| Formula | Space group | Case | Functional | Remark | Result | expt. |
|---|---|---|---|---|---|---|
| La₂AgZn₃ | P-6m2 | - | PET-OMAD-S (machine-learned potential) | doubtful: it relaxed to a cell whose proportions differ from the given one's by over 8% | bulk modulus B_0 56 GPa | - |
| InAlGa₂TeSe₃ | Cm | +1.6% (100) biaxial strain | HSE06+D3(BJ) | - | lowest zone-center optical phonon frequency (negative if imaginary) 48.74 cm-1 | - |
| WTiSe₃Te | P3m1 | -1.5% (0001) biaxial strain | rVV10 | - | mean atomic volume 22.7 Å3/atom | - |
| Cd₂Y₆Ga₃Si | I4mm | - | HSE06 | - | calculated VBM–CBM gap 0.00 eV | - |
| NbW2Pt3 | P4/mmm | - | vdW-DF3-opt2 | - | ΔE_f -0.35 eV atom⁻¹ | - |
| sphalerite zinc telluride | - | +1.2% strain applied along the [110] axis | PBEsol on HSE06 bands with spin–orbit coupling | - | isotropic average of the electron mobility at T = 300 K 1223 cm²/Vs; electron mobility μ_e in the loading direction at T = 300 K 1235 cm²/Vs; μ_n (⊥ stress, avg., 300 K) 1217 cm²/Vs; directionally averaged hole mobility at 300 K 161.6 cm²/Vs; hole mobility parallel to the applied stress at 300 K 112.0 cm²/Vs; average hole mobility perpendicular to the stress at 300 K 186.3 cm²/Vs | unstrained ZnTe (F-43m): electron mobility = 340 cm²/(V s) (298 K), hole mobility = 100 cm²/(V s) (298 K) |
| BaAu₂SnTe₂Se₂ | C2 | - | HSE06 | - | ΔE_f -0.73 eV atom⁻¹ | - |
| Ti₄NbMo₃C₄ | R3m | - | PBEsol | - | ΔE_f -0.47 eV atom⁻¹ | - |
| Cd₂Be₂SSe₃ | P3m1 | - | SevenNet-0 (machine-learned potential) | - | ΔE_f -0.64 eV atom⁻¹ | - |
| W₂Rh | Fd-3m | - | r2SCAN | - | lowest zone-center optical phonon frequency (negative if imaginary) 51.27 cm-1 | - |
| LaNiAl₄Ge₂ | R-3m | -1% (0001) biaxial strain | r2SCAN | - | lowest zone-center optical phonon frequency (negative if imaginary) 87.21 cm-1 | - |
| In₄GeSb₂Se | I-42m | using the In₄GeSb₂Te cell parameters | PET-MAD-S 1.6+D3(BJ) (machine-learned potential) | without LO-TO splitting | ω_max(Γ) 213 cm-1 | - |
| Mg₂SbAsO₆ | Cmcm | - | LDA | - | calculated VBM–CBM gap 3.08 eV | - |
| MnGa2S4 | I-4 | - | PBEsol | - | calculated VBM–CBM gap 0.90 eV | band gap = 3.47 eV (single crystal, in the basal plane, spectroscopic ellipsometry) |
| GaAl3P2As2 | Pmm2 | - | HSE06 | - | calculated smallest direct gap 2.178 eV | - |
| sulfurous oxychloride | P2₁/m | P = 2 GPa | r2SCAN+D3(BJ) | - | lattice constant a 4.036 Å; cell length b 9.894 Å; cell parameter along the c axis 4.207 Å; D_calc 2.360 g cm⁻³; average distance from each atom to its closest neighbor 1.773 Å; minimum first-shell coordination distance d_min of Cl 2.106 Å | - |